In the lab, BAs (F-43m) shows a highest zone-centre phonon of 698 cm⁻¹ (zinc blende, single crystal, 294 K, Raman spectroscopy).
Task: estimate the DFT-r2SCAN result for cubic BAs (space group F-43m) (remark: without LO-TO splitting).
Answer: top optical phonon 697 cm⁻¹

Task: estimate the PET-MAD-S 1.6 (machine-learned potential) result for ordered HgS₀.₂Te₀.₈ (space group R3m, No. 160) (remark: without LO-TO splitting).
Answer: top optical phonon 238 cm⁻¹

Q: What does PBE+D3(BJ) give for ordered SbSBr₀.₂₅I₀.₇₅ (space group Pm, No. 6) (uniaxial [001] strain of +1%, laterally clamped)?
A: The mean electron mass is 0.35 electron masses.

Task: estimate the DFT (LDA) result for Ce₂SnS₅ (cerium tin sulfide) (space group Pbam, No. 55) ((100) biaxial strain, ε∥ = +1%, ε⊥ = 0).
Answer: mean distance to the nearest neighbour 2.663 Å, shortest distance from S to its first shell of neighbours 2.582 Å and longest distance from S to its first shell of neighbours 2.779 Å

Task: estimate the MACE-MPA-0 (machine-learned potential) result for TiTa₂NbN₄ (titanium tantalum niobium nitride) (space group P2/m, No. 10).
Answer: volume 11 Å³ per atom

Q: What does DFT-r2SCAN give for ordered Ga₀.₅Al₀.₅P₀.₅Sb₀.₅ (space group P222₁, No. 17)?
A: The volume is 24 Å³ per atom.

Task: estimate the AM05 result for ordered Ga₀.₅Al₀.₅N (space group P3m1, No. 156).
Answer: volume 11 Å³ per atom

Q: What does DFT (LDA) give for Zn2SSe (space group Cm) (+1.8% shear strain between [001] and [010]) (remark: doubtful: the differences between the cells may be largely numerical noise or rounding)?
A: The mean electron mass is 0.13 electron masses.

In the lab, BaAlGe (P-6m2) shows a band gap of 0 eV (a metal, no gap).
Task: estimate the vdW-DF2 result for BaAlGe (barium aluminum germanide) (space group P6̄m2, No. 187).
Answer: theoretical band gap 0.0 eV

Q: What does PET-OMAD-S (machine-learned potential) give for HfSi₅Ge₆ (space group P4̄m2, No. 115)?
A: The volume is 22 Å³ per atom.

Q: What does DFT-r2SCAN give for intermetallic CaGa₂ (space group P6₃/mmc, No. 194) ((0001) biaxial strain, ε∥ = +2%, ε⊥ = 0)?
A: The density of states within about 0.2 eV of the Fermi level is 0.100 states/eV per atom, the energy relative to the unstrained cell is 8.123 meV/atom and the mean in-plane stress, positive in tension is 2.898 GPa.

Q: What does DFT-r2SCAN give for ordered TiSi₀.₅Ge₀.₅ (space group P6̄m2, No. 187) (remark: doubtful)?
A: The density of states within about 0.2 eV of the Fermi level is 0.351 states/eV per atom.

Task: estimate the DFT-PBE result for NbW₂MoS₈ (niobium tungsten molybdenum sulfide) (space group P3m1, No. 156).
Answer: density of states within about 0.4 eV of the Fermi level 0.188 states/eV per atom

Q: What does r2SCAN+rVV10 give for ordered MoSSe₀.₅Te₀.₅ (space group P3m1, No. 156)?
A: The volume is 20 Å³ per atom.

Task: estimate the PET-OMat-S (machine-learned potential) result for La2RuAlO6 (space group P4/mmm).
Answer: volume 12 Å³ per atom

Q: What does PET-OMat-S (machine-learned potential) give for PbZnS₂ (lead zinc sulfide) (space group P4̄m2, No. 115)?
A: The lowest optical phonon at the zone centre (negative if imaginary) is 57.44 cm⁻¹.

Task: estimate the DFT-PBEsol result for WMo₂N₃ (tungsten molybdenum nitride) (space group P3̄m1, No. 164) (-0.8% (0001) biaxial strain).
Answer: theoretical band gap 0.0 eV

In the lab, Ta2O5 (Pmmm) at ambient pressure shows a volume of 12.73 Å³/atom (diffraction).
Q: What does DFT-PBEsol give for Ta₂O₅ (tantalum oxide) (space group I4/mmm, No. 139) (P = 2 GPa)?
A: The volume is 19 Å³ per atom.

Task: estimate the DFT-PBEsol result for intermetallic Fe₃Co₆InAl₂ (space group Immm, No. 71) (-1.2% (001) biaxial strain) (remark: doubtful).
Answer: energy relative to the unstrained cell 4.555 meV/atom

Q: What does DFT-PBE give for CdCo₂O₄ (cadmium cobalt oxide) (space group Pmmn, No. 59) (remark: doubtful)?
A: The hole mass (harmonic mean over directions) is 3.369 m_e.

Task: estimate the DFT-r2SCAN result for ScGaO₃ (scandium gallium oxide) (space group Cm, No. 8).
Answer: mean electron mass 0.47 electron masses

Task: estimate the DFT-r2SCAN result for ordered Mg₀.₅Zn₀.₅S₀.₅Se₀.₅ (space group P3m1, No. 156) (P = 6 GPa).
Answer: volume 21 Å³ per atom

Q: What does GFN1-xTB (tight binding) give for Ga3AlO6 (space group Cm) (+0.75% shear strain between [100] and [010])?
A: The energy relative to the unstrained cell is 0.149 meV/atom and the shear stress is 0.583 GPa.

Task: estimate the rVV10 result for AlB₃N₄ (space group Imm2, No. 44).
Answer: energy of formation -0.9 eV per atom

Task: estimate the MACE-MPA-0 (machine-learned potential) result for ordered Zr₀.₅Ti₀.₅OS (space group Cmmm, No. 65).
Answer: shear modulus (Hill average) 46.70 GPa and Young's modulus (Hill average) 122.0 GPa

Q: What does DFT-PBE give for intermetallic Mg₁₀TlGa (space group C2, No. 5) (-1.5% (001) biaxial strain)?
A: The longest distance from Ga to its first shell of neighbours is 3.156 Å and the strain normal to the (001) plane is 1.530 %.

Q: What does DFT-PBEsol give for Sn3Si3CGe5 (space group P3m1)?
A: The lattice constant a is 3.983 Å, the lattice constant c is 19.75 Å, the density is 4.991 g/cm³ and the mean distance to the nearest neighbour is 2.372 Å.

In experiments on SnO2 (P42/mnm), the static permittivity is 9 (ceramic).
Q: What does DFT-PBEsol give for anatase-type SnO₂?
A: The static permittivity is 10.

Task: estimate the MACE-MPA-0 (machine-learned potential) result for TaWTiN₃ (tantalum tungsten titanium nitride) (space group P6̄2c, No. 190).
Answer: shear modulus (Hill average) 78.81 GPa, Young's modulus (Hill average) 218.1 GPa, highest zone-centre vibration of the computed cell 517.6 cm⁻¹, energy relative to the P-6 order -23.77 meV/atom, Poisson's ratio (Hill average) 0.384 and longitudinal speed of sound in a polycrystal 5.898 km/s

Task: estimate the DFT-r2SCAN result for α-LiAlO2 (space group R-3m) (-1.5% uniaxial strain along [0001]).
Answer: energy relative to the unstrained cell 1.540 meV/atom and uniaxial stress, positive in tension -4.155 GPa

Task: estimate the DFT-PBE result for AlAuSb₄O₁₂ (space group P2/m, No. 10) (+1.6% (010) biaxial strain).
Answer: longest distance from O to its first shell of neighbours 2.302 Å and strain normal to the (010) plane -1.420 %

As measured, unstrained ZnSe (F-43m) has a longitudinal speed of sound of 4.37 km/s, a transverse speed of sound of 2.46 km/s and a Debye temperature of 271 K (calorimetric, extrapolated to 0 K). As measured, unstrained ZnSe (sphalerite, F-43m) has a Poisson's ratio of 0.28 (CVD material).
Task: estimate the DFT-PBE result for ZnSe (zinc selenide) (space group P6₃mc, No. 186) (in the MnSe lattice).
Answer: elastic constant C33 80.29 GPa, elastic constant C44 21.52 GPa, Poisson's ratio (Hill average) 0.214, longitudinal speed of sound in a polycrystal 3.806 km/s, transverse speed of sound in a polycrystal 2.295 km/s and elastic Debye temperature 254.4 K